1. Cr2As (P4/nmm, no. 129): r²SCAN (remark: doubtful) volume 15 Å³ per atom [observed: volume 13.64 Å³/atom (diffraction)]
2. NiAgIn2 (Imm2, no. 44): PBEsol volume 18 Å³ per atom
3. Ca3Cu7Zn2 (R-3m, no. 166): MACE-MPA-0 (machine-learned potential) volume 17 Å³ per atom
4. Sc2TaCo3 (P4/mmm, no. 123): HSE06 (remark: doubtful: the cell isn't fully relaxed) volume 16 Å³ per atom
5. Al4In2PSb5 (Aem2, no. 39): r²SCAN volume 30 Å³ per atom
6. BaIrNiAs2 (I-4m2, no. 119): r²SCAN+rVV10 volume 21 Å³ per atom
7. K7LiO4 (P-43m, no. 215): r²SCAN volume 20 Å³ per atom
8. SnSi5Ge8 (Cm, no. 8): PBEsol volume 23 Å³ per atom
9. Mn4RhAu3Sb4 (P-43m, no. 215): PBEsol volume 20 Å³ per atom
10. Cs3PSe3 (R3m): HSE06 volume 39 Å³ per atom
11. laurionite-type SrHOI: HSE06 volume 23 Å³ per atom
12. Sr2Mg2ZnAu3Ga4 (Cm): r²SCAN volume 21 Å³ per atom
13. Pd2Au5Hg2 (C2/m, no. 12): PET-OMAD-S (machine-learned potential) volume 17 Å³ per atom
14. Sc6AsP2Sb3 (C2/m): r²SCAN volume 22 Å³ per atom
15. Ca6AlFeO2 (Fm-3m, no. 225): r²SCAN volume 22 Å³ per atom
16. FePt3Cu4 (P-1, no. 2): PBEsol volume 13 Å³ per atom
17. Cs2BrClF12 (R-3, no. 148): SevenNet-0 (machine-learned potential) volume 18 Å³ per atom
18. FrKI2 (R-3m, no. 166): r²SCAN volume 53 Å³ per atom
19. Y2VAsO8 (I-4, no. 82): HSE06 volume 12 Å³ per atom
20. NbCrMo (Imma, no. 74): OFR2 volume 15 Å³ per atom
21. RbKNa2Se2 (P4mm, no. 99): vdW-DF3-opt2 volume 29 Å³ per atom
22. Y4N2STe2 (C2/m, no. 12): PET-MAD-S 1.6 (machine-learned potential) volume 24 Å³ per atom
23. Ta3NbNi12 (Immm, no. 71): r²SCAN volume 12 Å³ per atom
24. Mn10B4GaGe (I422, no. 97): r²SCAN volume 11 Å³ per atom
25. Na3VTe4 (R3m, no. 160): r²SCAN volume 31 Å³ per atom
26. Hf2TeSe7 (Pm, no. 6): r²SCAN+SOC volume 26 Å³ per atom
27. Ir2PtNiAl4 (P4mm, no. 99): r²SCAN volume 13 Å³ per atom
28. TiSn2TaSe5S3 (Pm, no. 6): r²SCAN+D3(BJ) volume 24 Å³ per atom
29. La3YBiSb3 (Amm2, no. 38): PBEsol volume 33 Å³ per atom
30. LaZrAs (P4/nmm, no. 129): PBEsol volume 24 Å³ per atom
31. MgHf3N (R-3m): SevenNet-0 (machine-learned potential) volume 18 Å³ per atom
32. AlInBi4Se8 (P2/m, no. 10): SG4 volume 26 Å³ per atom